DFT results

HSE06 hybrid DFT run on Pt2Cm5O12 [C2/m] finished: calculated energy gap = 0.0 eV
HSE06 hybrid DFT run on PaInPb2 [P4/mmm] finished: calculated energy gap = 0.0 eV
HSE06 hybrid DFT run on Ru4Zn2SnGe [P4/mmm] finished: calculated energy gap = 0.0 eV
HSE06 hybrid DFT run on RbY(NH2)4 [C2/c] finished: calculated energy gap = 4.1 eV
HSE06 hybrid DFT run on SrAuBi [P-6m2] finished: calculated energy gap = 0.0 eV
r2SCAN meta-GGA run on In6GaSn2 [C2/m] finished: calculated energy gap = 0.0 eV
HSE06 hybrid DFT run on In2SiF6 [P63mc] finished: calculated energy gap = 4.7 eV
HSE06 hybrid DFT run on lanthanum diselenide [P4/nmm] finished: calculated energy gap = 0.0 eV; vs expt.: LaSe2 (P21/c): band gap = 1.06 eV (film, optical transmission)
r2SCAN meta-GGA run on YIr2CuB [P4/mmm] finished: calculated energy gap = 0.0 eV
HSE06 hybrid DFT run on Y2AuC [P63/mmc] finished: calculated energy gap = 0.0 eV
HSE06 hybrid DFT run on Ba4GaTaO8 [Cmmm] finished: calculated energy gap = 4.8 eV
HSE06 hybrid DFT run on AgAuF4 [Fddd] finished: calculated energy gap = 3.1 eV
HSE06 hybrid DFT run on Fr3YbF6 [R-3m] finished: calculated energy gap = 6.6 eV
HSE06 hybrid DFT run on BaSr5Bi4 [C2/m] finished: calculated energy gap = 0.0 eV
HSE06 hybrid DFT run on CsTlMo2O8 [P-3m1] finished: calculated energy gap = 4.7 eV
HSE06 hybrid DFT run on Na2CePa2Se6 [C2/m] finished: calculated energy gap = 0.0 eV